{"compound": "intermetallic Pd3ZnIn2", "space_group": "P-3m1", "system": "compare: mixture", "method": "DFT-LDA", "V_0 (LDA) [Å3/atom]": 15.56, "LDA formation energy [eV atom⁻¹]": -0.532}
{"compound": "Na2CaSiO4 (sodium calcium orthosilicate)", "space_group": "P2_13", "system": "compare: mixture", "method": "DFT-LDA", "V_0 (LDA) [Å3/atom]": 12.18, "LDA formation energy [eV atom⁻¹]": -2.744, "experiment": "volume 13.08 Å³/atom (diffraction)"}
{"compound": "BaMo3Te3 (barium molybdenum telluride)", "space_group": "P6_3/m", "system": "compare: mixture", "method": "DFT-LDA", "V_0 (LDA) [Å3/atom]": 24.43, "LDA formation energy [eV atom⁻¹]": -0.632}
{"compound": "Ti4O5", "space_group": "I4/m", "system": "compare: mixture", "method": "DFT-LDA", "V_0 (LDA) [Å3/atom]": 9.54, "LDA formation energy [eV atom⁻¹]": -3.143}